Cu₂Zn₀.₆₆₇Mg₀.₃₃₃SiSe₄ in Pmn2₁, random mixed crystal
functional: HSE06
calculated electronic band gap: 1.78 eV

iridium zinc boride Ir₄ZnB₃ in Pmmm
functional: r2SCAN
calculated electronic band gap: 0.00 eV

AgAlSSe in I-42d, random mixed crystal
functional: HSE06
calculated electronic band gap: 2.60 eV

SrMo₀.₂₅Cr₀.₇₅O₄ in I4₁/a, random mixed crystal
functional: HSE06
calculated electronic band gap: 3.97 eV

Ta₂V₀.₅Co₀.₅O₆ in P4₂/mnm, random mixed crystal
functional: HSE06
calculated electronic band gap: 1.63 eV

Gd₀.₇₅Y₀.₂₅NbO₄ in C2/c, random mixed crystal
functional: HSE06
calculated electronic band gap: 5.24 eV

Si₀.₉₃₃W₀.₀₆₇C in F-43m, random mixed crystal
functional: HSE06
calculated electronic band gap: 0.79 eV

Ba₂Y₀.₅Tm₀.₅RuO₆ in Fm-3m, random mixed crystal
functional: HSE06
remark: 4f levels left out
calculated electronic band gap: 2.19 eV

AgCuCdSiS₄ in Pmn2₁, random mixed crystal
functional: HSE06
calculated electronic band gap: 2.23 eV

Zr₃GeO₈ in I-42m
functional: r2SCAN
calculated electronic band gap: 4.60 eV

Sr₀.₁Ca₀.₉WO₄ in I4₁/a, random mixed crystal
functional: HSE06
calculated electronic band gap: 5.74 eV

Y0.25Gd0.75TiO3 in Pnma, random alloy
functional: HSE06
calculated electronic band gap: 2.09 eV

silver thorium iodide Ag₂ThI₈ in C2/m
functional: r2SCAN+rVV10
calculated electronic band gap: 1.65 eV

BeS₀.₆₃₁Se₀.₃₆₉ in F-43m, random mixed crystal
functional: HSE06
calculated electronic band gap: 3.73 eV

InP₀.₆₂₂As₀.₃₇₈ in F-43m, random mixed crystal
functional: HSE06
calculated electronic band gap: 1.02 eV

Bi₃SbSe₆ in P2₁/m
functional: r2SCAN+rVV10
calculated electronic band gap: 0.90 eV

Bi1.867B0.133Te3 in R-3m, random alloy
functional: HSE06
remark: The cell didn't keep the structure that is given, since its atoms moved up to 1.2 Å from their sites, so its values are those of a distorted form
calculated electronic band gap: 1.08 eV

CuAl₀.₆₂₅Ga₀.₃₇₅Se₂ in I-42d, random mixed crystal
functional: HSE06
calculated electronic band gap: 1.86 eV

CuGaTe₁.₇₉₂Se₀.₂₀₈ in I-42d, random mixed crystal
functional: HSE06
calculated electronic band gap: 1.31 eV

Ag₂MgSiSe₃S in Cm
functional: r2SCAN
calculated electronic band gap: 1.36 eV

barium titanium oxide BaTi₂O₅ in Pnma
functional: r2SCAN
calculated electronic band gap: 3.30 eV
experimental value: BaTi2O5 (C2): optical gap 3.4 eV (roughly, at an unstated temperature, from the optical absorption edge, on a single crystal)

CuW₀.₃₇₅Mo₀.₆₂₅O₄ in P-1, random mixed crystal
functional: HSE06
calculated electronic band gap: 3.37 eV

Mg0.75Zn0.25SiP2 in I-42d, random alloy
functional: HSE06
calculated electronic band gap: 2.01 eV

CuSc₀.₅Ga₀.₅O₂ in R-3m, random mixed crystal
functional: HSE06
calculated electronic band gap: 3.08 eV